Q: What does DFT (r2SCAN) give for RaH2 (space group P4/nmm)?
A: The calculated density is 6.04 g/cc, the energy relative to the most stable decomposition products is 22 meV/atom and the cohesion energy is 2.56 eV per atom.

Q: What does hybrid DFT (HSE06) give for Sn3S4 (space group R-3m)?
A: The calculated direct gap E_g^dir is 1.28 eV.

Q: What does r2SCAN+rVV10 give for LiAgCrO4 (space group #148) (without spin polarization)?
A: The atomic volume is 14.1 Å3/atom.

Task: estimate the DD-r2SCANH with spin-orbit coupling result for selenium disulfide (space group #166).
Answer: offset of the lowest direct gap above the band gap computed with DD-r²SCANH 0.25 eV

Task: estimate the phonons alone in PBEsol, at 300 K result for platinum cobaltate delafossite.
Answer: electron λ_mfp(300 K) 50.0 nm

Q: What does DFT (r2SCAN) give for matlockite-type barium fluoroiodide?
A: The atomic volume is 29.4 Å3/atom.
Measurements on it find a volume of 28.74 Å³/atom (diffraction).

Task: estimate the r2SCAN+rVV10 result for LiZr5Te4 (space group #82).
Answer: spin polarization of the current (negative for minority spin) 0.0 %, Fermi velocity (RMS average) 3.68 10⁵ m/s, smallest principal plasma frequency 2.06 eV, resistivity–MFP product 35.6 10⁻¹⁶ Ω m², ρλ along the best axis 25.6 10⁻¹⁶ Ω m² and highest ρλ among the transport axes 44.3 10⁻¹⁶ Ω m²

Task: estimate the r2SCAN+rVV10 result for Cs2SrCdBr6 (space group #166).
Answer: E_form -1.86 eV per atom

Task: estimate the DFT (r2SCAN) result for NaCoBeH6 (space group #156).
Answer: net spin moment 0.00 μB/atom

Q: What does DFT (r2SCAN) give for RbInMo2O8 (space group R-3) (temperature: 300)?
A: The highest principal lattice thermal conductivity (LTC) at 300 K from an r2SCAN phonon BTE calculation is 1.33 W/m·K, the lowest principal lattice thermal conductivity at 300 K from the phonon Boltzmann equation with r2SCAN force constants is 0.61 W/m·K, the κ_L,max/κ_L,min at 300 K (r2SCAN, BTE) is 2.18, the κ_L (avg., isotopically pure, 300 K, r2SCAN-BTE) is 1.09 W/m·K, the mean phonon Γ/ω at 300 K (r2SCAN BTE) is 5.2 % and the off-diagonal fraction κ_OD/κ_L at 300 K (BTE, r2SCAN) is 25 %.

Task: estimate the DFT (r2SCAN) result for strontia (space group #194).
Answer: E_form -2.88 eV per atom
As measured, SrO (Fm-3m) has a formation enthalpy of -141.1 kcal/mol (298 K).

Q: What does r2SCAN+rVV10 give for Rb2ZrAs2 (space group I-42d)?
A: The frequency of the lowest Γ-point optical mode is 18 cm^-1 and the frequency of the highest optical mode at the Γ point (LO–TO splitting included) is 297 cm^-1.

Task: estimate the hybrid DFT (HSE06) result for cubic perovskite potassium magnesium hydride.
Answer: calculated direct gap E_g^dir 5.82 eV, calculated density 1.72 g/cc and energy relative to the most stable decomposition products -14 meV/atom

Task: estimate the DFT (r2SCAN) result for SrNiSb (space group #187).
Answer: resistivity ρ at 300 K 20.3 μΩ-cm

Q: What does r2SCAN+rVV10 give for Rb2GaBrF4 (space group P4/mmm)?
A: The atomic volume is 19.1 Å3/atom.

Q: What does r2SCAN+rVV10 give for Y2SnTe5Se2 (space group Cmcm)?
A: The solar absorption efficiency of a flat surface is 42 %, the plasmonic figure of merit −ε′/ε″ at 633 nm is 0.93, the optical reflectivity at a wavelength of 633 nm is 63 %, the visible light transmission (VLT) at 10 nm film thickness is 53 %, the polarization contrast in reflectance at 633 nm is 48 points and the principal plasma energy ratio ħω_p,mid/ħω_p,max is 1.

Q: What does DFT (r2SCAN) give for Li2PdAg2 (space group #139)?
A: The lowest principal value of ρ_e-ph at 300 K from the r2SCAN functional is 4.57 μΩ-cm.

Task: estimate the DFT (r2SCAN) result for LiCu3S8 (space group #12).
Answer: atomic volume 16.6 Å3/atom

Task: estimate the r2SCAN+rVV10 result for KPdH2 (space group #123).
Answer: calculated density 4.42 g/cc, energy relative to the most stable decomposition products 33 meV/atom, cohesion energy 2.78 eV per atom and DOS at E_F 0.11 per eV per atom

Q: What does r2SCAN+rVV10 give for La3P2 (space group #71) (remark: the magnetic order is undecided)?
A: The largest local moment is 0.02 μB, the μ_0M is 0.02 T and the Fermi-level spin polarization magnitude is 21 %.

Q: What does rev-vdW-DF2 give for ScCl3 (space group R-3)?
A: The net spin moment is 0.00 μB/atom.

Q: What does r2SCAN+rVV10 give for K3Ag3As2 (space group R-3m)?
A: The net spin moment is 0.00 μB/atom.

Task: estimate the DFT (r2SCAN) result for CsLiZrSe3 (space group #63).
Answer: calculated energy band gap 1.21 eV

Q: What does DFT (r2SCAN) give for NiCr2S4 (space group #12)?
A: The highest hole effective mass in any crystal direction is 3.34 m₀, the splitting between the top two valence bands at the VBM is 0.84 eV, the smallest vertical gap to the next band up among states near the conduction band edge is 0.82 eV and the smallest separation ΔE_min to the next band for near-edge hole states is 0.15 eV.

Q: What does r2SCAN+rVV10 give for ThScTl5In (space group #71)?
A: The net spin moment is 0.00 μB/atom.

Task: estimate the DFT (r2SCAN) result for Zr3Nb5Se (space group #63).
Answer: atomic volume 19.4 Å3/atom

Task: estimate the r2SCAN+U result for Li6AlCrO4F4 (space group #10).
Answer: calculated energy band gap 3.92 eV

Task: estimate the r2SCAN+rVV10 result for Na2ZnSnS4 (space group I-4).
Answer: maximum thickness-extensional electromechanical coupling k_t² 7.2 %, highest longitudinal piezoelectric stress constant 0.55 C/m2, max. clamped-film piezoelectric constant e31,f 1.38 C/m2, (e31,f²/ε)_max 20.3 GPa, hydrostatic piezoelectric coefficient d_h 0.0 pC/N and max. thickness-shear k² 40.9 %

Q: What does DFT (r2SCAN) give for Ba2LaNbO6 (space group #12) (remark: without LO-TO splitting)?
A: The highest Γ-point phonon frequency is 763 cm^-1.

Task: estimate the DFT-PBE result for CoAlV2O8 (space group Cm).
Answer: ion-clamped dielectric constant 8.95, frequency of the lowest Γ-point optical mode 134 cm^-1, frequency of the highest optical mode at the Γ point (LO–TO splitting included) 981 cm^-1, birefringence Δn at zero frequency 2.55 and lowest polar phonon frequency 134 cm^-1

Task: estimate the DFT (r2SCAN) result for InPb2Bi (space group #123).
Answer: net spin moment 0.00 μB/atom

Task: estimate the PBEsol with the coupling to phonons result for ZrCuSiAs (space group P4/nmm).
Answer: linear specific heat coefficient 1.78 mJ/(mol K²)